{"compound": "LaAgO₂", "space_group": "Pnnm", "method": "r2SCANh", "volume [Å^3/atom]": 16.4}
{"compound": "CrCoGe", "space_group": "P6₃/mmc", "method": "PBE", "volume [Å^3/atom]": 12.5, "observed": "volume 12.43 Å³/atom (300 K, diffraction)"}
{"compound": "KLa₂NbO₆", "space_group": "P-31m", "system": "no spin", "method": "r2SCAN", "volume [Å^3/atom]": 21.3}
{"compound": "BaAg₂PbS₄", "space_group": "I222", "method": "r2SCAN", "volume [Å^3/atom]": 26.0}
{"compound": "K3MnO4", "space_group": "Pmn21", "method": "PBE", "volume [Å^3/atom]": 20.6}
{"compound": "Cu₂Al₃AsSe₄", "space_group": "I-4m2", "method": "PBEsol", "volume [Å^3/atom]": 21.6}
{"compound": "TbCd₃", "space_group": "P6₃/mmc", "method": "r2SCAN", "volume [Å^3/atom]": 23.2, "observed": "volume 23.12 Å³/atom (diffraction)"}
{"compound": "Pt6Si2B", "space_group": "P-62m", "method": "r2SCAN", "volume [Å^3/atom]": 13.7}
{"compound": "K₂US₄", "space_group": "I4/mmm", "method": "r2SCAN+rVV10", "volume [Å^3/atom]": 29.6}
{"compound": "Sr₂CaMoO₆", "space_group": "Pmmn", "method": "r2SCAN", "volume [Å^3/atom]": 14.2, "observed": "Sr2CaMoO6 (P21/c): volume 13.79 Å³/atom (diffraction)"}
{"compound": "La₃Pt₂Sn₃", "space_group": "Cmcm", "method": "r2SCAN", "volume [Å^3/atom]": 27.2}
{"compound": "AcSn₂Br₇", "space_group": "P2₁/m", "method": "r2SCAN+rVV10", "volume [Å^3/atom]": 33.0}
{"compound": "TlPdSb₂O₈", "space_group": "Immm", "method": "r2SCAN", "volume [Å^3/atom]": 12.5}
{"compound": "Ca₆Rh", "space_group": "P-31m", "method": "r2SCAN+rVV10", "volume [Å^3/atom]": 37.2}
{"compound": "K₃Na₃Au₂S₄", "space_group": "R32", "method": "HSE06", "volume [Å^3/atom]": 27.8}
{"compound": "Zr₂OCl", "space_group": "P-3m1", "method": "r2SCAN+rVV10", "volume [Å^3/atom]": 18.8}